First-principles data

Compound; Space group; Case; Method; V/N [Å^3/atom]; lab value
pentamolybdenum trisilicide (Mo₅Si₃); No. 193; -3% uniaxial strain parallel to [0001]; PBE; 14.4; unstrained Mo5Si3 (I4/mcm): volume 14.17 Å³/atom (diffraction)
GeSi5N8; R-3m; at 12 GPa; GFN1-xTB (tight binding); 8.8; -
Al₃PAsSb; No. 156; +1% uniaxial strain parallel to [112̄0]; PET-OMAD-S+D3(BJ) (machine-learned potential); 23.3; -
MnPS3; C2/m; -; rev-vdW-DF2; 19.9; -
TiVO₄; No. 7; (010) in-plane biaxial strain of +1.5%; PBEsol; 10.2; -
IrPtNi₂Si₄; No. 6; (100) in-plane biaxial strain of +2.4%; MACE-MPA-0 (machine-learned potential); 14.0; -
Cu₃PSb; No. 187; 5 GPa; PBEsol; 17.5; -
Al₄AsN₃; No. 215; -; MACE-MPA-0+D3(BJ) (machine-learned potential); 12.6; -
Hf₄CN₃; No. 166; -; PET-MAD-S 1.6 (machine-learned potential); 11.9; -
AuBiS₂; No. 187; -; r2SCAN; 27.9; -
HfZrTiO₆; No. 44; -; MACE-MPA-0 (machine-learned potential); 10.6; -
ScGaO₃; No. 62; +1.5% uniaxial strain parallel to [001]; PBE; 10.4; -
Cd₂AsCl; No. 166; -; PBE; 24.7; -
Cu2SeTe; P-6m2; -; PBE; 19.1; -
KEuHfMoO₆; No. 216; -; PBEsol; 12.8; -
ruthenium tetraboride (RuB₄); No. 58; 4 GPa; MACE-MPA-0 (machine-learned potential); 8.0; -
silicon(IV) oxide (SiO₂); No. 82; (110) in-plane biaxial strain of +1.5%; Tersoff (force field); 17.0; unstrained SiO2 (P3221): volume 12.56 Å³/atom (diffraction)
BaAl₂; No. 129; -; PBEsol; 28.2; -
phenacite-type trigermanium tetranitride; -; -; LDA; 12.5; -
delta-yttrium(II) hydride; -; -; PET-MAD-S 1.6 (machine-learned potential); 11.8; volume 11.71 Å³/atom (diffraction)
ZnAl2P2I2; C2; -2% biaxial strain in the (001) plane; MACE-MPA-0 (machine-learned potential); 29.1; -
LiPbN; P42/mmc; at 6 GPa; PET-MAD-S 1.6 (machine-learned potential); 15.6; -
MgS₂; No. 166; initial space group R3̄m; r2SCAN; 20.5; -
SrCaNb2O6; P4/mmm; -; PBEsol; 12.8; -